Simulation summary

BaSn (Cmcm), (001) surface, 14.2 Å film
functional: MACE-MPA-0 (machine-learned potential)
γ_surf: 0.47 J/m2

AlInSb2 (#156), In_Al⁰ center, 36-atom supercell, referenced to the pure elements
functional: optB88-vdW
remark: doubtful: it includes the strain energy of another functional's geometry
energy of formation: 0.43 eV

GeHfN4O2Si2 (#1)
functional: GGA-PBE
direction-averaged hole mass m_h (harmonic mean): 1.554 m_0
alloy formation enthalpy from the Cm parent compounds GeSiN2O and HfSiN2O: 25.99 meV/atom

(11-20) AsGa2N surface (#160), thickness t = 7.1 Å
functional: GGA-PBE
electron affinity (EA): 4.42 eV

BCu2GaSe4 (#82), Vac_Ga⁰ center, 32-atom supercell, referenced to the pure elements
functional: PET-MAD-S 1.6 (machine-learned potential)
energy of formation: 2.32 eV

HfS4Se4Sn2Zr (#12)
functional: PBE+D3(BJ)
average distance d_avg from Hf to the 6 nearest atoms: 2.636 Å
average distance d_avg from Zr to the 6 nearest atoms: 2.655 Å

(110) AlGaTi2 surface (#47), thickness t = 9.3 Å
functional: GGA-PBE
near-Fermi-level density of states (DOS, window half-width ≈ 0.2 eV): 1.135 states/eV per atom

calcite-type gallium orthoborate, Ge_B center, sublattice concentration 1/8
functional: r²SCAN+rVV10
substitution energy E_sub: 5.68 eV

nickeline (nickel monoarsenide) (#194), (11-20) slab, thickness t = 3.6 Å
functional: DFT-LDA
remark: doubtful: it includes the strain energy of another functional's geometry
γ_surf: 0.92 J/m2

MnSi2 (I4/mcm), (101) surface, 5.4 Å film
functional: GGA-PBE
remark: doubtful
work function Φ: 4.65 eV

ZrTiO4 (P2/c)
functional: SevenNet-0 (machine-learned potential)
E_form: -3.20 eV atom⁻¹
measured: ZrTiO4 (alloy, Pbcn): formation enthalpy = -2024 kJ/mol (298 K, oxide-melt solution calorimetry)

RuTe2, (010) film, about 13 Å thick, with Se for the outermost Te
functional: GGA-PBE
valence band maximum below the vacuum level: 4.83 eV

Ti2GaSeS2 (C2), (100) surface, 14.1 Å film
functional: GGA-PBE
remark: doubtful: it includes the strain energy of another functional's geometry
γ_surf: -0.07 J/m2

Na3AgSb4Se7S (Cm)
functional: PET-OMat-S (machine-learned potential)
E_form: -0.52 eV atom⁻¹

B11 ZrAg (P4/nmm), In substituting for Ag, 1 in 16
functional: GGA-PBEsol
remark: doubtful
substitution energy E_sub: 0.09 eV

(0001) hexagonal trisodium antimonide surface, thickness t = 19.1 Å
functional: r2SCAN meta-GGA
valence band maximum below the vacuum level: 2.87 eV
measured: Na3Sb (P63/mmc): ionisation energy = 3.1 eV (film, photoelectric threshold energy, photoemission threshold)